{"formula": "monoclinic Mg2Zn8Se2TeS7", "sg": "Pm, #6", "xc": "HSE06 hybrid DFT", "conduction-band effective mass [mₑ]": 0.19}
{"formula": "double perovskite strontium aluminum niobate", "case": "Ir incorporated on the Nb sublattice (Ir_Nb), 1 in every 4 substituted", "xc": "AM05", "remark": "doubtful: it includes the strain energy of another functional's geometry", "substitution energy [eV]": 8.28}
{"formula": "tetragonal TiPd2", "sg": "I4/mmm, #139", "case": "In incorporated on the Pd sublattice (In_Pd), 1 in every 18 substituted", "xc": "DFT (PBEsol)", "substitution energy [eV]": -0.18}
{"formula": "monoclinic PdP2S6", "sg": "C2, #5", "case": "two-dimensional structure, number of layers: 2", "xc": "r2SCAN meta-GGA", "EA [eV]": 5.49}
{"formula": "trigonal BaRuV2O8", "sg": "P-3m1, #164", "case": "Ta incorporated on the vanadium sublattice (Ta_V), 1 in every 6 substituted", "xc": "r2SCAN meta-GGA", "cell parameter a [Å]": 5.560, "c-axis length [Å]": 7.136, "mean dopant–neighbour distance over the 4 closest atoms [Å]": 1.842, "ΔV_atom/V_atom [%]": 1.739}
{"formula": "R-phase bismuth ferrite", "case": "Ta incorporated on the Fe sublattice (Ta_Fe), 1 in every 6 substituted", "xc": "SCAN", "remark": "doubtful: it includes the strain energy of another functional's geometry", "substitution energy [eV]": -2.82}
{"formula": "orthorhombic Al4PAsSb2", "sg": "Amm2, #38", "case": "neutral Al antisite on the Sb site (Al_Sb), 48-site supercell", "xc": "DFT (PBEsol)", "calculated HOMO-LUMO energy gap ΔEHL [eV]": 0.000}
{"formula": "orthorhombic B5N4As", "sg": "Imm2, #44", "case": "Al incorporated on the B sublattice (Al_B) (next to 3 N), 1 in every 25 substituted", "xc": "HISS", "remark": "doubtful: the cell isn't fully relaxed", "electronic DOS in a window of about ±0.4 eV centered on the Fermi energy [states/eV per atom]": 0.001}
{"formula": "trigonal Ba2Zn2O2SeTe", "sg": "P3m1, #156", "case": "(11-20) face, 4.2 Å thick", "xc": "r2SCAN meta-GGA", "ionization potential [eV]": 4.49}
{"formula": "hexagonal Ni2Mo3O8", "sg": "P63mc, #186", "xc": "DFT (PBEsol)", "largest atomic spin magnetic moment [μ_B]": 1.514, "measured": "ordered moment 1.47 μB (hexagonal, polar honeycomb M2Mo3O8 type, single crystal, for Ni, 2 K, single-crystal neutron diffraction)"}
{"formula": "rhombohedral SrCaNI", "sg": "R3m, #160", "case": "Bi incorporated on the Ca sublattice (Bi_Ca), 1 in every 7 substituted", "xc": "DD-r2SCANH", "calculated HOMO-LUMO energy gap ΔEHL [eV]": 1.660, "total magnetic moment per cell [μ_B]": 1, "largest atomic spin magnetic moment [μ_B]": 0.137}
{"formula": "LaCu2BiO2Te2", "sg": "P4mm", "case": "Sn substituting for Bi, 1 in 4", "xc": "DFT (PBEsol)", "electronic DOS in a window of about ±0.4 eV centered on the Fermi energy [states/eV per atom]": 0.185}